Computed values

Si3C [No. 156], at p = 12 GPa by r2SCAN (remark: doubtful: the cell's symmetry or starting geometry may have kept it from a lower structure) → average volume per atom 13 A^3/atom
Sc2AlN3 [Immm], at 4 GPa by r2SCAN → average volume per atom 10 A^3/atom
ordered K0.5Rb0.5LiCdO2 [No. 8] by PBEsol → average volume per atom 15 A^3/atom
Ti2RhPt [No. 123] by HSE06 → average volume per atom 15 A^3/atom
AgSb3S6 [C2/m] by PBEsol → average volume per atom 22 A^3/atom
BaAu2O4 [I41/a] by r2SCAN+D3(BJ) → average volume per atom 15 A^3/atom [experiment: volume 15.14 Å³/atom (diffraction)]
ordered Cs1.5Rb0.5Te [No. 115], ε_biax = -1.5% in the (001) plane by r2SCAN → average volume per atom 57 A^3/atom
W2Ta2C3 [No. 12] by r2SCAN → average volume per atom 12 A^3/atom
ordered Hf0.5Zr0.5B [No. 38] by r2SCAN → average volume per atom 13 A^3/atom
Pd3PtNi4Ge2Si2 [No. 107] by PBEsol → average volume per atom 13 A^3/atom
V6Mo3ZnSn2 [No. 71] by PBEsol → average volume per atom 15 A^3/atom
Sc2YAlO6 [No. 148] by WC → average volume per atom 12 A^3/atom
ScAsS [P4/nmm] by vdW-DF3-opt2 → average volume per atom 18 A^3/atom
HfRhCuSi2 [I-4m2] by TM → average volume per atom 14 A^3/atom
ZnGa2Se2 [No. 166] by PET-OMat-S (machine-learned potential) → average volume per atom 29 A^3/atom
GeSi7 [R3m] by SevenNet-0 (machine-learned potential) → average volume per atom 21 A^3/atom
OsPt5 [No. 65] by MACE-MPA-0 (machine-learned potential) → average volume per atom 15 A^3/atom
FePdCu2 [No. 99] by r2SCAN → average volume per atom 13 A^3/atom
L10 MnPd, uniaxial strain ε = +2% along [001] by PBEsol → average volume per atom 14 A^3/atom [experiment: unstrained MnPd (P4/mmm): volume 14.84 Å³/atom (diffraction)]
ZrSi5N8 [No. 216] by PET-OMat-S (machine-learned potential) → average volume per atom 9 A^3/atom
Pb2SSe [P-4m2] by HSE06 → average volume per atom 38 A^3/atom
MoN [No. 194], ε_biax = +1.2% in the (10-10) plane by PET-OMAD-S (machine-learned potential) → average volume per atom 10 A^3/atom [experiment: unstrained MoN (P63mc): volume 10.01 Å³/atom (diffraction)]
Au3Cu [No. 221], ε_biax = +2% in the (110) plane by PET-MAD-S 1.6 (machine-learned potential) → average volume per atom 17 A^3/atom [experiment: unstrained Au3Cu (Pm-3m): volume 17.07 Å³/atom (diffraction)]
W2Ta [Cmcm] by r2SCAN → average volume per atom 16 A^3/atom
WCu2 [No. 191] by LDA → average volume per atom 12 A^3/atom
ordered Hg0.25Zn0.75Se [No. 215] by LDA → average volume per atom 23 A^3/atom
ordered CdSe0.5Te0.5 [No. 160], uniaxial strain ε = +2% along [0001] by bond-order (force field) → average volume per atom 31 A^3/atom
InGa5P5Sb [P3m1], -1.2% biaxial strain in the (0001) plane by HSE06 → average volume per atom 22 A^3/atom
Li3TaSe3S [No. 8] by r2SCAN → average volume per atom 24 A^3/atom
NbPt2 [No. 71], ε_biax = -0.8% in the (001) plane by rVV10 → average volume per atom 16 A^3/atom [experiment: unstrained NbPt2 (Immm): volume 15.60 Å³/atom (diffraction)]
AlB2-type VB2 by PET-MAD-S 1.6 (machine-learned potential) → average volume per atom 8 A^3/atom [experiment: volume 7.82 Å³/atom (diffraction)]
Pb5Se4Te [R-3m] by SevenNet-0 (machine-learned potential) → average volume per atom 31 A^3/atom